Simulation summary

* NiPtFeSi3 in Pmm2, No. 25: PET-OMat-S (machine-learned potential) arithmetic mean of the Voigt and Reuss shear moduli 17.93 GPa, Hill-averaged Young's modulus 51.95 GPa, νH 0.449, longitudinal acoustic velocity (polycrystalline average) 4.963 km/s, polycrystalline shear wave velocity 1.509 km/s, Debye temperature from elastic constants 213.2 K
* PdFe2 in P-3m1, No. 164: PBEsol+SOC density of states N(E) averaged over approximately EF ± 0.2 eV 1.163 states/eV per atom, maximum local spin moment 2.907 μ_B, maximum absolute local orbital moment 0.071 μ_B
* Cu2SrO3 in Pmmn, No. 59, -3% uniaxial strain along [001], other dimensions held: DFT-PBEsol average distance from each atom to its closest neighbor 1.998 Å, min. Cu–1NN distance 1.879 Å, first-shell Cu bond distance (max.) 1.962 Å
* CdRb2GeTe4 in I-42m, No. 121: PET-OMAD-S (machine-learned potential) arithmetic mean of the Voigt and Reuss shear moduli 9.29 GPa, Hill-averaged Young's modulus 23.70 GPa, C11 29.76 GPa, C12 10.35 GPa, C13 9.01 GPa, C33 44.72 GPa
* In2Al2STe3 in P3m1: r2SCAN+D3(BJ) density 4.657 g/cm³, average distance from each atom to its closest neighbor 2.649 Å, cell length a 4.086 Å, lattice constant c 17.22 Å, ⟨dNN⟩ (Al site, 4-fold coordination) 2.644 Å
* SnZnCl6 in R-3, No. 148, +3% biaxial strain in the (0001) plane: DSH calculated smallest valence-to-conduction band gap at the same k-point 4.036 eV
* CoFCl in P2_1/m, No. 11, spins up-down-up-down: DFT-HSE06 calculated energy band gap 4.14 eV
* Ti2TaVN2 in P4mm: DFT-r2SCAN volume per atom 11.9 A^3/atom
* Pt4ZnO8 in R-3m, on the lattice of Ni4ZnO8: DFT-PBEsol density of states N(E) averaged over approximately EF ± 0.4 eV 0.477 states/eV per atom
* α-Ta2C in P-3m1, -4.5% biaxial strain in the (10-10) plane: DFT-r2SCAN density of states N(E) averaged over approximately EF ± 0.2 eV 0.194 states/eV per atom, elastic strain energy 104.6 meV/atom, average in-plane stress (tensile positive) -28.55 GPa
* Sr2NbO4 in I4/mmm: DFT-PBEsol volume per atom 14.3 A^3/atom
* germanium dioxide (GeO2) in I4_1/amd, No. 141: DFT-HSE06 calculated energy band gap 4.56 eV; vs observed: GeO2 (rutile, P42/mnm): optical gap = 5.35 eV (direct-allowed transition)
* B11 AuTi in P4/nmm, No. 129, +3% biaxial strain in the (110) plane, other dimensions held: DFT-r2SCAN 589 nm reflectivity 57.91 %, 589 nm refractive index 3.018, extinction coefficient k at 589 nm 3.541, 193 nm refractive index 1.421, extinction coefficient k at 193 nm 2.488
* HfPt2Se6 in C2/m: r2SCAN+rVV10 cell length a 12.36 Å, b-axis lattice constant 3.718 Å, lattice constant c 10.34 Å, density 8.184 g/cm³, average distance from each atom to its closest neighbor 2.535 Å, angle β between the conventional lattice vectors a and c 117.1 degrees
* Al3InBN5 in Cm, No. 8: MACE-MPA-0 (machine-learned potential) volume per atom 10.4 A^3/atom
* aluminum nitride (AlN) in Fm-3m, No. 225, +0.75% uniaxial strain along [001]: DFT-r2SCAN hole eff. mass (directional harmonic avg.) 0.656 mₑ, elastic strain energy 0.512 meV/atom, uniaxial normal stress (compression negative) 2.710 GPa
* Na5RbAs2 in Immm, No. 71: PET-OMat-S (machine-learned potential) lowest zone-center optical phonon frequency (negative if imaginary) 26.30 cm^-1
* NbGaSr2O6 in I4/m, No. 87: MACE-MPA-0 (machine-learned potential) lowest zone-center optical phonon frequency (negative if imaginary) -34.84 cm^-1
* V2Nb2Ge3 in R-3m: DFT-r2SCAN (remark: doubtful: the run may have ended in a false, metastable or unconverged electronic or spin state) density 7.251 g/cm³, average distance from each atom to its closest neighbor 2.578 Å, cell length a 4.204 Å, lattice constant c 22.70 Å, ⟨dNN⟩ (V site, 6-fold coordination) 2.617 Å
* Ta2W3Mo2 in R-3m, +2% biaxial strain in the (0001) plane: DFT-r2SCAN out-of-plane strain normal to (0001) -1.933 %
* AlPd4U in F-43m, No. 216: MACE-MPA-0 (machine-learned potential) compression modulus 147 GPa
* GaHg2CsTe4 in I222, No. 23, on the lattice of CsHg2InTe4: DD-r2SCANH calculated smallest valence-to-conduction band gap at the same k-point 2.310 eV
* Pd2ScMg in Cmmm, No. 65: DFT-r2SCAN density of states N(E) averaged over approximately EF ± 0.2 eV 0.492 states/eV per atom
* CuMo2Ti3 in P4/mmm, No. 123: EAM (force field) compression modulus 146 GPa
* PdZr3 in Pm-3n, No. 223: DFT-HSE06 νH 0.408, longitudinal acoustic velocity (polycrystalline average) 4.443 km/s, polycrystalline shear wave velocity 1.751 km/s, Debye temperature from elastic constants 216.1 K
* δ-Al3Pd2, -1% uniaxial strain along [1-100]: DFT-PBEsol volume per atom 15.7 A^3/atom
* Pt7Si in Fm-3m, No. 225: PET-OMat-S (machine-learned potential) (remark: without LO-TO splitting) highest-frequency Γ mode without LO–TO splitting 200 cm^-1
* rhombohedral CuLaO3: AM05 volume per atom 11.4 A^3/atom; vs observed: volume = 11.54 Å³/atom (diffraction)
* SnNa2Cl4 in Cmmm, No. 65, on the lattice of Na2SnBr4: DD-RSH-CAM calculated smallest valence-to-conduction band gap at the same k-point 5.521 eV
* ZnAt2 in I-42d, No. 122: DFT-HSE06 calculated smallest valence-to-conduction band gap at the same k-point 2.848 eV, hole eff. mass (directional harmonic avg.) 0.580 mₑ, arithmetic mean of the Voigt and Reuss shear moduli 4.65 GPa, Hill-averaged Young's modulus 11.20 GPa, C11 11.10 GPa, C12 0.33 GPa
* Co5MoTaW in Cm, No. 8, on the lattice of WTaMoRu5: DFT (LDA) density of states N(E) averaged over approximately EF ± 0.2 eV 1.241 states/eV per atom, maximum local spin moment 0.000 μ_B
* hexagonal diamond (carbon): DFT-r2SCAN C33 1353 GPa, C44 486.1 GPa, νH 0.064, HV (empirical estimate) 83.69 GPa, longitudinal acoustic velocity (polycrystalline average) 18.39 km/s, polycrystalline shear wave velocity 12.55 km/s; vs observed: C (cubic, Fd-3m): longitudinal speed of sound = 18.2 km/s; C (diamond, Fd-3m): Poisson's ratio = 0.07 (298 K), Knoop hardness = 7000 kgf/mm² (298 K), transverse speed of sound = 12.8 km/s